Computed values

DFT (PBEsol) gives MgCdSeS (I212121) (1 + 1 superlattice) a ρ$_{calc}$ of 4.064 g/cm^3, an average distance from each atom to its closest neighbor of 2.503 Å, a cell length a of 5.862 Å, a unit-cell edge length b of 5.867 Å, a lattice constant c of 11.77 Å and an average distance between Se and its 4 nearest neighbours of 2.588 Å.

DFT (PBEsol) predicts that NaLiTeSe (P3m1) (2 + 2 superlattice) has a ρ$_{calc}$ of 3.921 g/cm^3, an average distance from each atom to its closest neighbor of 2.810 Å, a cell length a of 4.609 Å, a lattice constant c of 10.89 Å, an average distance between Te and its 7 nearest neighbours of 3.008 Å and an average distance between Se and its 7 nearest neighbours of 2.879 Å.

DFT (PBEsol) gives ordered Ga$_{0.5}$Al$_{0.5}$As$_{0.5}$P$_{0.5}$ (Pm, no. 6) (superlattice with 1/1 periodicity) a ρ$_{calc}$ of 3.916 g/cm^3, an average distance from each atom to its closest neighbor of 2.384 Å, a cell length a of 6.452 Å, a unit-cell edge length b of 3.923 Å, a lattice constant c of 6.788 Å and a β angle of the conventional unit cell of 90.00 deg.

r2SCAN meta-GGA gives NaAgSe (P4/nmm, no. 129) (superlattice with 1/1 periodicity) a ρ$_{calc}$ of 4.981 g/cm^3, an average distance from each atom to its closest neighbor of 2.819 Å, a cell length a of 4.630 Å, a lattice constant c of 6.526 Å, an average distance between Na and its 4 nearest neighbours of 2.873 Å and an average distance between Ag and its 4 nearest neighbours of 2.793 Å.

DFT (PBE) gives GaBiSb$_2$Se$_6$ (P1, no. 1) (superlattice with 2/2 periodicity) a ρ$_{calc}$ of 5.294 g/cm^3, an average distance from each atom to its closest neighbor of 2.578 Å, a cell length a of 6.645 Å, a unit-cell edge length b of 7.016 Å, a lattice constant c of 14.46 Å and an average distance between Bi and its 3 nearest neighbours of 2.776 Å.

r2SCAN meta-GGA gives SrMnO$_3$ (P6$_3$/mmc, no. 194) a ρ$_{calc}$ of 5.085 g/cm^3, an average distance from each atom to its closest neighbor of 2.063 Å, a cell length a of 5.451 Å, a lattice constant c of 4.837 Å and an average distance between Sr and its 12 nearest neighbours of 2.838 Å.

DFT (PBEsol) predicts that ZrSnGeSiO$_8$ (Pm, no. 6) (superlattice with 1/1 periodicity) has a ρ$_{calc}$ of 5.769 g/cm^3, an average distance from each atom to its closest neighbor of 1.905 Å, a cell length a of 4.534 Å, a unit-cell edge length b of 3.022 Å, a lattice constant c of 9.215 Å and a β angle of the conventional unit cell of 90.53 deg.

DFT (PBEsol) predicts that calcite-type AlBO$_3$ has a ρ$_{calc}$ of 3.587 g/cm^3, an average distance from each atom to its closest neighbor of 1.492 Å, a cell length a of 4.477 Å, a lattice constant c of 13.72 Å and an average distance between Al and its 6 nearest neighbours of 1.926 Å. Measurements on it find a = 4.464, c = 13.745 Å (diffraction).

DFT (PBE) gives Mg$_3$In$_3$SiGe (P1, no. 1) (superlattice with 2/2 periodicity) a ρ$_{calc}$ of 4.598 g/cm^3, an average distance from each atom to its closest neighbor of 2.801 Å, a cell length a of 6.717 Å, a unit-cell edge length b of 6.873 Å, a lattice constant c of 8.511 Å and an average distance between Si and its 9 nearest neighbours of 2.910 Å.

DFT (PBEsol) predicts that CdZnSeTe (R3m) has a ρ$_{calc}$ of 5.702 g/cm^3, an average distance from each atom to its closest neighbor of 2.535 Å, a cell length a of 4.296 Å, a lattice constant c of 21.01 Å and an average distance between Cd and its 4 nearest neighbours of 2.678 Å.

DFT (PBE) gives Mg$_2$AuAgZnCd (P3m1, no. 156) (superlattice with 2/2 periodicity) a ρ$_{calc}$ of 7.798 g/cm^3, an average distance from each atom to its closest neighbor of 2.791 Å, a cell length a of 4.672 Å, a lattice constant c of 11.97 Å, an average distance between Zn and its 11 nearest neighbours of 2.926 Å and an average distance between Cd and its 11 nearest neighbours of 3.008 Å.

DFT (PBEsol) predicts that Pd2NiPtGe4 (Pm) (2 + 2 superlattice) has a ρ$_{calc}$ of 10.30 g/cm^3, an average distance from each atom to its closest neighbor of 2.438 Å, a cell length a of 6.086 Å, a unit-cell edge length b of 3.575 Å, a lattice constant c of 11.22 Å and a β angle of the conventional unit cell of 90.06 deg.